Calculated properties

When the (010) surface of monoclinic Al3Ni [#12] (d_slab = 6.9 Å) is calculated with DFT (PBEsol), the work function φ is 4.22 eV.

As measured, GaAlO3 (alloy, R-3c) has a band gap of 6.45 eV (film, XPS energy-loss onset). We ran DFT (PBEsol) on the (11-20) surface of GaAlO3 [R3c] (7.3 Å film) and found that its computed minimum direct band gap is 2.275 eV.

When Se2Sn (P-3m1) is measured, the volume is 25.73 Å³/atom (diffraction). When 1T-Se2Sn is calculated with PBE+D3(BJ), the V/N is 25.6 Å³/atom.

When a neutral S interstitial in HfZrS4 [P-3m1] (36-atom cell, from the pure elements) is calculated with PET-OMat-S+D3(BJ) (machine-learned potential), the energy of formation is 1.04 eV.

We ran PBE+D4 on orthorhombic AgCd4Cu7 [#38] (remark: doubtful: it includes the strain energy of another functional's geometry) and found that its formation energy referenced to the P63/mmc phases of Cu2Cd and Ag2Cd is 17.31 meV/atom.

When the (11-20) surface of trigonal Ge5Sn [#156] (4.2 Å film with H-terminated surfaces) is calculated with rev-vdW-DF2, the electron affinity χ is 3.51 eV.

We ran DFT (PBE) on the (11-20) surface of rhombohedral Li2Na2SeTe [#160] (d_slab = 4.7 Å) and found that its electron affinity χ is 1.50 eV.

We ran MACE-MPA-0+D3(BJ) (machine-learned potential) on tetragonal NbO8ScSi2 [#119] and found that its formation enthalpy is -3.05 eV atom⁻¹.

When rhombohedral ordered Ga0.5Al1.5O3 [#148] is calculated with DFT (PBEsol), the V/N is 9.4 Å³/atom.

When the (0001) surface of rhombohedral InO3Sc [#148] (d_slab = 14.2 Å) is calculated with HSE06 hybrid DFT, the ionisation energy is 7.13 eV.

When the point defect Sn_Nb in WC-type NNb (25% Sn-doped, under +0.75% (0001) epitaxial strain) is calculated with WC, the density of electronic states g(E) within roughly 0.4 eV on either side of the Fermi level is 0.280 states/eV per atom.

In experiments on GaN (P63mc), the work function is 4.1 eV. When the (001) surface of rock-salt GaN (d_slab = 6.4 Å) is calculated with DFT (PBE), the work function φ is 4.67 eV.

We ran DFT (PBEsol) on trigonal ordered In0.25Al0.75N [#156] and found that its cell length a is 3.206 Å and its unit-cell parameter c is 10.46 Å.

We ran DFT (PBE) on vacancy-ordered double perovskite Cl6Cs2Sn [#225] and found that its incompressibility is 8 GPa.

When the (111) surface of fcc Ru (d_slab = 6.5 Å) is calculated with r2SCAN+rVV10, the density of electronic states g(E) within roughly 0.2 eV on either side of the Fermi level is 0.903 states/eV per atom.

When the point defect N_O (4-fold site) in monoclinic La2O3 [#12] (doped at 1 in 24, biaxially strained by -2.4% in the (10-10) plane) is calculated with MACE-MPA-0 (machine-learned potential), the substitutional energy is 4.77 eV.